First-principles data

| Compound | Space group | Case | Functional | Result | observed |
|---|---|---|---|---|---|
| VThN3 | Pmc21, #26 | - | r²SCAN | theoretical direct gap Eg^dir 1.41 eV | - |
| BiPbO2Br | P4mm, #99 | - | HSE06 with spin-orbit coupling | single-axis share of the spin texture at the conduction band minimum in HSE06 50 %; HSE06 spin splitting at the conduction band minimum 36 meV; HSE06 band-gap energy (SOC included) 2.81 eV; valence-band-edge spin splitting calculated with HSE06 139 meV; HSE06 Rashba coefficient αR at the CBM 0.69 eV Å; overall uniaxial spin fraction at the conduction band minimum in HSE06 50 % | BiPbO2Br (alloy, I4/mmm): band gap = 2.47 eV (optical absorption edge) |
| HfCa2N2H | P-3m1, #164 | - | r²SCAN | volume 13.6 Å^3/atom | - |
| GaOI | Pca21, #29 | - | r²SCAN | conduction-band effective mass 0.31 m_0 | - |
| PdTeSe | P3m1, #156 | - | r²SCAN+rVV10 | transport spin polarization (negative if minority spins dominate) 0.0 %; rms group velocity of electrons at the Fermi energy 6.97 10⁵ m/s; lowest Drude plasma frequency in any crystal direction 4.57 eV; ρλ product 14.7 10⁻¹⁶ Ω m²; best-axis resistivity scaling figure of merit ρ0 × λ 13.8 10⁻¹⁶ Ω m²; ρλ figure of merit along the least favorable axis 16.9 10⁻¹⁶ Ω m² | - |
| V2PbO6 | R3m, #160 | - | r²SCAN | highest hole effective mass in any crystal direction 3.03 m_0; energy separation to the next band at the valence band maximum 0.71 eV; smallest splitting between the lowest and next conduction bands near the conduction band minimum 0.09 eV; minimum splitting between the top two valence bands near the VBM 0.14 eV; electron Fermi surface complexity factor 5.1 | - |
| Hf5N4Se4 | P2/m, #10 | - | HSE06 | theoretical electronic band gap 1.00 eV | - |
| SnPbMg2Ba | P4/nmm, #129 | wavelength: 633, thickness: 10 | r²SCAN+rVV10 | minimum plasma energy over polarizations 0.64 eV; intermediate principal plasma energy normalized to the largest 1; optical reflectance for 633 nm light 43 %; −ε1/ε2 at 633 nm 0.00; L* value 75; CIELAB a* -3 | - |
| Rb4HgC16 | P-3m1 | - | r²SCAN, from the optical spectrum | Drude plasma energy ħω_p 2.48 eV | - |
| TlPtRb | P4/nmm, #129 | - | linear response in r²SCAN | electron-phonon coupling constant λ (r2SCAN) 0.22 | - |
| SnInCu4 | F-43m, #216 | - | r²SCAN | magnetic moment 0.00 μ_B/atom | - |
| Be6Rh4Sc | P-6m2, #187 | - | r²SCAN | enthalpy of formation -0.39 eV per atom | - |
| Cd2Sb3I | C2/c, #15 | - | r²SCAN+rVV10 | volume 32.9 Å^3/atom | - |
| Ca4Tl3F2 | I4/mmm | - | r²SCAN+rVV10, from the Fermi surface | ⟨ωp⟩ 4.83 eV | - |
| Be2ZnBaO4 | P-62c, #190 | - | r²SCAN | DOS effective mass of electrons mde 0.59 m_0; effective electron mass mn* in the direction of lowest mass 0.48 m_0; largest principal value of the conduction-band effective mass tensor 1.00 m_0; splitting between the lowest and next conduction bands at the conduction band minimum 0.34 eV; hole DOS mass 2.29 m_0; mh* along the lightest direction 1.42 m_0 | - |
| Li3ZrB4H | P-6m2 | - | r²SCAN | enthalpy of formation -0.50 eV per atom | - |